{"formula": "SnZrPb₂O₆", "sg": "Pmm2, orthorhombic", "case": "+1% equibiaxial strain in (001), other strain components zero", "xc": "optB88-vdW", "conduction-band effective mass [m_e]": 0.47}
{"formula": "Al3InN4", "sg": "Cm", "case": "+1.5% uniaxial strain along [010]", "xc": "HSE06@PBE", "calculated lowest direct bandgap [eV]": 3.547}
{"formula": "LaTe₃", "case": "two-dimensional (2D) nanosheet", "xc": "hybrid DFT (HSE06)", "remark": "doubtful: this k-mesh is coarse for a metal", "work function [eV]": 5.11}
{"formula": "VHfO₄", "sg": "P4̄2₁m, tetragonal", "case": "biaxial ε_∥ = +2%, (001) plane", "xc": "DFT-PBEsol", "magnetization M [Bohr magnetons per atom]": 0.17}
{"formula": "AlGaLa₂S₆", "sg": "C2/m, monoclinic", "xc": "DFT (LDA)", "volume per atom [Å³/atom]": 20.0}
{"formula": "hexagonal GaTe", "sg": "P63/mmc", "xc": "PBE+D3(BJ)", "remark": "doubtful: the gap is so narrow that the bands may be crossed or inverted", "calculated lowest direct bandgap [eV]": 0.555, "experiment": "GaTe (P63/mmc): smallest direct gap = 1.45 eV (film, optical transmission)"}
{"formula": "Nb2WCrN4", "sg": "Amm2", "xc": "PET-OMat-S (machine-learned potential)", "volume per atom [Å³/atom]": 10.3}
{"formula": "GaSc₆N₇", "sg": "R3̄m, rhombohedral", "xc": "DFT (LDA)", "E_form [eV per atom]": -2.11}
{"formula": "NbTaP₂", "sg": "Imm2, orthorhombic", "case": "Imm2 ordering, 33% unlike pairs", "xc": "DFT-PBE", "calculated energy band gap [eV]": 0.00}
{"formula": "HfAl₂CaO₆", "sg": "P4/mmm, tetragonal", "xc": "MACE-MPA-0+D3(BJ) (machine-learned potential)", "c44 [GPa]": 127.8, "Poisson's ratio (Hill)": 0.241, "aggregate compressional wave velocity V_P [km s⁻¹]": 7.652, "transverse wave speed c_T in a polycrystalline solid [km s⁻¹]": 4.468, "Debye temperature from elastic constants [K]": 690.2}
{"formula": "alpha-MnS", "xc": "WC", "remark": "not the ground state", "electronic density of states near the Fermi level (within about 0.2 eV) [states/eV per atom]": 0.561, "mean Fermi velocity ⟨v_F⟩ [10⁵ m/s]": 5.693, "spin polarization around the Fermi energy [%]": -17.13, "G_H [GPa]": 41.89, "isotropic Young's modulus in the Voigt–Reuss–Hill (VRH) scheme [GPa]": 103.9, "c11 [GPa]": 161.3, "experiment": "C11 = 143 GPa (NaCl structure)"}
{"formula": "InAlP2", "sg": "P3m1", "case": "P3m1 order with 17% unlike pairs", "xc": "DFT-PBEsol", "volume per atom [Å³/atom]": 22.8}